Calculated properties

Crystal, Symmetry, System, Functional, Remark, Result, measured
PSi, R3m, -, HSE06+D3(BJ), -, computed bandgap 0.84 eV, PSi (Cmc21): band gap 1.71 eV
LiGaSSe, I212121, -, HSE, -, average volume per atom 21.6 Å3/atom, -
Cl6Rb2S, Fm-3m, "ε_[111] = +1%, uniaxial", B1WC, -, computed bandgap 3.05 eV, -
S2Te, Fdd2, -, r²SCAN, -, computed min. direct gap 1.652 eV, -
Al3W4, I4/mmm, -, GGA-PBEsol, -, average volume per atom 15.3 Å3/atom, -
TiMoGe4, Cmmm, -, OFR2, -, computed bandgap 0.00 eV, -
Ba2InAlO5, Imma, -, LAK, doubtful: it includes the strain energy of another functional's geometry, E_form -2.88 eV per atom, -
Ag3Sn4, R-3m, -, SevenNet-l3i5 (machine-learned potential), -, Voigt–Reuss–Hill shear modulus 10.30 GPa; E_Hill 29.26 GPa; Poisson's ratio (Voigt–Reuss–Hill average) 0.420; polycrystalline longitudinal sound velocity 3.136 km/s; transverse acoustic velocity v_T in polycrystalline form 1.163 km/s; Debye temperature (elastic) 134.6 K, -